{"compound": "MnBaO3", "space_group": "P63mc, hexagonal", "method": "PBE+U", "volume [Å³/atom]": 14.3, "expt.": "MnBaO3 (P63/mmc): volume 13.54 Å³/atom (diffraction)"}
{"compound": "V2NaO4", "space_group": "C2/c, monoclinic", "method": "PBE0", "volume [Å³/atom]": 11.8, "expt.": "volume 11.58 Å³/atom (293 K, diffraction)"}
{"compound": "rock-salt LiBr", "method": "vdW-DF2", "volume [Å³/atom]": 22.0, "expt.": "volume 20.81 Å³/atom (diffraction)"}
{"compound": "KH3Se2O6", "space_group": "Pbcn, orthorhombic", "method": "r²SCAN+rVV10", "volume [Å³/atom]": 12.6}
{"compound": "W2BiSmO9", "space_group": "Pnma, orthorhombic", "method": "LAK", "volume [Å³/atom]": 14.6, "expt.": "volume 14.09 Å³/atom (293 K, diffraction)"}
{"compound": "alpha-FeP4", "method": "r²SCANh", "volume [Å³/atom]": 14.3, "expt.": "FeP4 (C2221): volume 14.13 Å³/atom (diffraction)"}
{"compound": "lawrencite (FeCl2)", "space_group": "R-3m, rhombohedral", "method": "PBE+D3", "remark": "D3 may have made this false", "volume [Å³/atom]": 20.6, "expt.": "volume 21.91 Å³/atom (diffraction)"}
{"compound": "Ruddlesden-Popper Zr2Ba3S7", "space_group": "P42/mnm, tetragonal", "method": "HSE06", "volume [Å³/atom]": 26.6, "expt.": "volume 26.32 Å³/atom (153 K, diffraction)"}
{"compound": "chalcopyrite GaLiTe2", "method": "PBE", "volume [Å³/atom]": 30.7}
{"compound": "GaPd2", "space_group": "Pnma, orthorhombic", "method": "HSE06", "volume [Å³/atom]": 14.7, "expt.": "volume 14.43 Å³/atom (295 K, diffraction)"}
{"compound": "In2Li2SiSe6", "space_group": "Cc, monoclinic", "method": "AM05", "volume [Å³/atom]": 25.7, "expt.": "volume 25.07 Å³/atom (296 K, diffraction)"}
{"compound": "defect chalcopyrite Ga2ZnSe4", "space_group": "I-4, tetragonal", "method": "optB86b-vdW", "volume [Å³/atom]": 24.1}
{"compound": "ScCl3", "space_group": "R-3, rhombohedral", "method": "PET-MAD (a learned potential that was trained on r²SCAN), at its own relaxed structure and not DFT's", "volume [Å³/atom]": 27.1, "expt.": "volume 26.11 Å³/atom (293 K, diffraction)"}
{"compound": "Nowotny–Juza ZnLiN", "method": "vdW-DF3-opt2", "volume [Å³/atom]": 9.7, "expt.": "volume 9.67 Å³/atom (diffraction)"}
{"compound": "AgTe", "space_group": "Pnma", "method": "LDA", "remark": "it relaxed far from the starting structure", "volume [Å³/atom]": 24.5, "expt.": "volume 25.74 Å³/atom (diffraction)"}
{"compound": "SnGa4S7", "space_group": "Pc, monoclinic", "method": "r²SCAN+rVV10", "volume [Å³/atom]": 22.9, "expt.": "volume 22.91 Å³/atom (293 K, diffraction)"}
{"compound": "YbPO4", "space_group": "I41/amd, tetragonal", "method": "rVV10", "volume [Å³/atom]": 12.1, "expt.": "volume 11.52 Å³/atom (diffraction)"}
{"compound": "tetragonal TlSe", "method": "PBE0", "volume [Å³/atom]": 29.5, "expt.": "volume 28.02 Å³/atom (diffraction)"}
{"compound": "AlB2-type CrB2", "method": "PBE", "volume [Å³/atom]": 7.7, "expt.": "volume 7.82 Å³/atom (diffraction)"}
{"compound": "Li2SO4·H2O", "space_group": "P21, monoclinic", "method": "r2SCAN", "volume [Å³/atom]": 10.3, "expt.": "volume 10.33 Å³/atom (diffraction)"}
{"compound": "1T-PtS2", "space_group": "P-3m1", "method": "BLYP", "remark": "it relaxed far from the starting structure", "volume [Å³/atom]": 41.3, "expt.": "volume 18.26 Å³/atom (diffraction)"}
{"compound": "Tl2Hg3Te4", "space_group": "C2/c", "method": "rev-vdW-DF2", "volume [Å³/atom]": 32.6, "expt.": "volume 31.42 Å³/atom (293 K, diffraction)"}
{"compound": "rock-salt RbF", "method": "revPBE+D3", "volume [Å³/atom]": 23.8, "expt.": "volume 22.43 Å³/atom (diffraction)"}
{"compound": "CdI2-type HfTe2", "method": "r²SCAN+D3", "volume [Å³/atom]": 30.9}